cubic titanium(II) hydride / DFT-PBE / softest optical mode frequency at q = 0 (negative if unstable): 1108 cm⁻¹
Ta2CrN3 (space group Immm) / DFT-PBE / electronic density of states near the Fermi level (within about 0.2 eV): 0.534 states/eV per atom / spin polarization near EF: 39.09 % / highest spin magnetic moment among all atomic sites: 2.616 μB
GaAl2N3 (space group P-3m1), +3.6% biaxial strain in the (10-10) plane / DFT-PBEsol / softest optical mode frequency at q = 0 (negative if unstable): 102.4 cm⁻¹ / relative permittivity εr (electronic contribution, averaged over directions): 6.261 / n∞ (orientational average): 2.502 [lab value: GaAl2N3 (alloy, P63mc): refractive index 2.176 (film, in the basal plane, prism coupling at 632.8 nm)]
YInGa2N4 (space group Cm) / DFT-PBE / E_f: -0.27 eV/atom